According to CHGNet 0.3.0 (machine-learned potential), ordered GaP0.5As0.5 (space group P3m1, no. 156) (at 4.5 GPa) (remark: without LO-TO splitting) has a top zone-centre optical mode of 282 cm⁻¹.
At the PBEsol level, wurtzite SiGe (space group P63mc) shows a frequency of the lowest Γ-point optical mode (negative values denote imaginary frequencies) of 67.68 cm⁻¹.
According to PBE, RbCaInP2 (space group P-4m2, no. 115) (remark: without LO-TO splitting) has a top zone-centre optical mode of 305 cm⁻¹.
According to MACE-MPA-0 (machine-learned potential), CeOS (space group F-43m, no. 216) has a formation enthalpy of -2.2 eV/atom.
At the MACE-MPA-0 (machine-learned potential) level, GaScN2 (space group P3m1) shows a frequency of the lowest Γ-point optical mode (negative values denote imaginary frequencies) of 119.5 cm⁻¹.
According to PBEsol, Sr2TiRuO6 (space group P4/mmm, no. 123) (remark: doubtful: it includes the strain energy of another functional's geometry) has a formation enthalpy of -2.6 eV/atom.
According to WC, AuZn (space group Pm-3m, no. 221) (on the lattice of MnZn) has a theoretical band gap Eg of 0.0 eV. When unstrained AuZn (CsCl type, Pm-3m) is measured, the band gap is 0 eV (a metal, no gap).
According to r2SCAN, LaIr5 (space group P6/mmm) (on the lattice of LaCu5) has a mean nearest-neighbour distance of 2.596 Å and a mean distance between the Ir site and its first-shell neighbors of 2.539 Å.
According to RPBE+D3, AlB3N4 (space group Pmm2, no. 25) (at 4.5 GPa) has a theoretical band gap Eg of 2.2 eV.
According to HSE06, SbFeO3 (space group R3m) has a theoretical band gap Eg of 3.3 eV.
According to PBE, Fe2Pt2Ni3 (space group I4/mmm, no. 139) has a V/N of 13 Å^3/atom.
At the PBEsol level, In3GaAs3Sb (space group Amm2) shows a θD from elastic constants of 233.7 K.
According to rSCAN, Ga4Te2SeS (space group P3m1, no. 156) (P3m1 order with 12% unlike pairs) (remark: doubtful: it includes the strain energy of another functional's geometry) has an E − E(P3m1 order, 25% unlike pairs) of 1.181 meV per atom.
According to PET-OMat-S (machine-learned potential), Sc3BSn (space group Pm-3m, no. 221) (on the lattice of Sc3BPb) has a longitudinal sound speed in the polycrystalline material of 6.304 km s⁻¹, an aggregate shear-wave velocity VS of 3.957 km s⁻¹ and a θD from elastic constants of 473.6 K.
At the MACE-MPA-0 (machine-learned potential) level, Sn4SSe2Te (space group Pmm2, no. 25) shows a V/N of 29 Å^3/atom.
At the PBE level, NiAgSi4 (space group P4/mmm, no. 123) (at 6 GPa) (remark: doubtful) shows a density of states N(E) averaged over approximately EF ± 0.2 eV of 0.378 states/eV per atom.
At the r2SCAN level, YScAl2N4 (space group Cm) shows a formation enthalpy of -1.6 eV/atom.
According to PBEsol, Ge2SnN4 (space group Pm, no. 6) has a mean bond length between the Sn site and its 4 nearest neighbours of 2.017 Å.
At the rigid-ion Morse (force field) level, Sn2GeSiO8 (space group Cmm2) (+3% biaxial strain in the (010) plane, other dimensions held) (remark: without LO-TO splitting) shows a top zone-centre optical mode of 883 cm⁻¹.
According to PET-MAD-S 1.6 (machine-learned potential), Sc3Y2N5 (space group I4/mmm, no. 139) has a bulk modulus of 164 GPa.
At the PBEsol level, In5Sb4Bi (space group R3m) (+1.6% biaxial strain in the (0001) plane) shows a V/N of 36 Å^3/atom.
According to r2SCAN, AlSiGeTaO8 (space group I-4m2, no. 119) (+1% biaxial strain in the (001) plane, other dimensions held) has an E_strained − E_unstrained of 3.191 meV per atom and an average in-plane stress (σxx + σyy)/2 (tensile > 0) of 5.524 GPa.
At the PBE level, Sr2GaNbN4 (space group P4mm) (remark: doubtful: it includes the strain energy of another functional's geometry) shows a formation enthalpy of -0.8 eV/atom.
According to rSCAN, GaAl2P3 (space group I-4m2, no. 119) (remark: doubtful) has a conduction-band effective mass of 0.34 m₀.
At the PET-OMat-S (machine-learned potential) level, Ba2CaSnH8 (space group P4mm, no. 99) (remark: doubtful: it includes the strain energy of another functional's geometry) shows a formation enthalpy of -0.3 eV/atom.
According to PBE+D3(BJ), Sb2SSeTe (space group R3m) has a harmonic average of the effective mass of holes over crystal directions of 0.213 m₀.
According to PBE, Li8HfO6 (space group R-3) has a frequency of the lowest Γ-point optical mode (negative values denote imaginary frequencies) of 182.7 cm⁻¹.
At the r2SCAN level, CuAu-ordered Ga2AsSb (space group P-4m2) shows an a-axis length of 4.175 Å, a lattice constant c of 5.902 Å, a mass per unit volume of 5.425 g/cm³, a mean nearest-neighbour distance of 2.529 Å, a shortest Ga–X distance (X in the first shell) of 2.499 Å and a distance from Ga to its farthest first-shell neighbor of 2.616 Å.
At the PBEsol level, body-centered cubic molybdenum (+2.4% uniaxial strain along [111]) shows a V/N of 15 Å^3/atom. Experimentally, unstrained Mo (Im-3m) has a volume of 15.59 Å³/atom (diffraction).
According to bond-order (force field), zinc blende cadmium telluride (-2.4% uniaxial strain along [110]) has an E_strained − E_unstrained of 2.720 meV per atom and an applied uniaxial stress (σ > 0 for tension) of -1.057 GPa.
At the PBE level, Ti3NbCo8 (space group P-4m2, no. 115) (-1% uniaxial strain along [110]) shows a density of states N(E) averaged over approximately EF ± 0.4 eV of 1.406 states/eV per atom.
At the LDA level, wurtzite InP (space group P63mc) shows an elastic stiffness constant C33 of 138.3 GPa, an elastic stiffness constant C44 of 27.58 GPa, a Poisson's ratio (Voigt–Reuss–Hill average) of 0.296, an estimated Vickers hardness (empirical correlation) of 5.047 GPa, a longitudinal sound speed in the polycrystalline material of 4.869 km s⁻¹ and an aggregate shear-wave velocity VS of 2.622 km s⁻¹. In experiments on InP (F-43m), the Poisson's ratio is 0.36, the nanoindentation hardness is 5.1 GPa and the longitudinal speed of sound is 4.99 km/s. In experiments on InP (zincblende, F-43m), the transverse speed of sound is 3.1 km/s (300 K).